LiVMoO4 (Imma) | r²SCAN | volume 10.5 Å³/atom
RbCrF3 (P3121) | r2SCAN+U | volume 15.2 Å³/atom
Ba2PaTiO6 (Fm-3m, cubic) | r²SCAN | volume 15.1 Å³/atom
Cs3NaRuH6 (R-3m, rhombohedral) | r²SCAN | volume 23.3 Å³/atom
LaB3O6 (C2/c) | r²SCAN | volume 10.6 Å³/atom; vs lab value: volume 10.53 Å³/atom (diffraction)
Ca(OH)2 (Cm, monoclinic) | r2SCAN+D3 | volume 9.6 Å³/atom; vs lab value: Ca(OH)2 (P-3m1): volume 10.96 Å³/atom (298 K, diffraction)
KBaRuO4 (C2/m, monoclinic) | r²SCAN | volume 14.8 Å³/atom
FeRe3O12 (I2_13, cubic) | r2SCAN+U | volume 29.4 Å³/atom
Mg3TeS2 (Cc, monoclinic) | r2SCAN+rVV10 | volume 25.6 Å³/atom
Ba3Ge7S17 (P1) | HSEsol | volume 23.9 Å³/atom
Tl3OBr (Pm-3m, cubic) | r2SCAN+rVV10 | volume 27.9 Å³/atom
ZrNiCuAl (F-43m) | r2SCAN+rVV10 | volume 14.3 Å³/atom
CuFeS2 (I-42d, tetragonal) | PBE | volume 18.0 Å³/atom; vs lab value: volume 18.22 Å³/atom (diffraction)
KPdF6 (R-3, rhombohedral) | r²SCAN | volume 14.0 Å³/atom
ClF3 (Imm2, orthorhombic) | r2SCAN+rVV10 | volume 15.8 Å³/atom; vs lab value: ClF3 (P21/c): volume 16.09 Å³/atom (diffraction)
KBeSb (P6_3/mmc, hexagonal) | r²SCAN | volume 27.7 Å³/atom
Sr2ThHfO6 (P2_1/c, monoclinic) | r²SCAN | volume 15.3 Å³/atom
CuCrF6 (R-3, rhombohedral) | r²SCAN | volume 11.1 Å³/atom
Pa3BiN (Pm-3m) | r²SCAN | volume 21.8 Å³/atom
Rb2Cu2TiSe4 (P222, orthorhombic) | r²SCAN | volume 25.7 Å³/atom
SnBr2 (Pmn2_1, orthorhombic) | rVV10 | volume 33.5 Å³/atom
chalcopyrite-type NaPN2 | r²SCAN | volume 10.8 Å³/atom; vs lab value: volume 10.78 Å³/atom (diffraction)
NaBa11Nd6Zn36 (Imm2) | PBEsol | volume 23.8 Å³/atom
KHgAs (P63/mmc) | r2SCAN+rVV10 | volume 28.9 Å³/atom; vs lab value: volume 29.24 Å³/atom (diffraction)
Hf2Zr3Cu3 (P63/mcm) | r²SCAN | volume 18.6 Å³/atom
Be3N2 (Pn-3m) | r²SCAN | volume 6.7 Å³/atom; vs lab value: Be3N2 (Ia-3): volume 6.75 Å³/atom (diffraction)
K3Te7 (Cmmm) | PBEsol | volume 38.3 Å³/atom
Bi2CoFeO6 (I4mm, tetragonal) | r2SCAN+U | volume 13.2 Å³/atom
FeO(OH) (P2_1/c, monoclinic) | r2SCAN+U | volume 8.3 Å³/atom; vs lab value: FeO(OH) (Cmc21): volume 9.32 Å³/atom (diffraction)
FeSc2O4 (I4_1/amd, tetragonal) | r2SCAN+U | volume 12.1 Å³/atom
RbAgCl3 (I4/mmm, tetragonal) | r2SCAN+rVV10 | volume 25.8 Å³/atom
LiSrAs (P-62m) | r2SCAN+rVV10 | volume 23.8 Å³/atom; vs lab value: LiSrAs (Pnma): volume 23.13 Å³/atom (295 K, diffraction)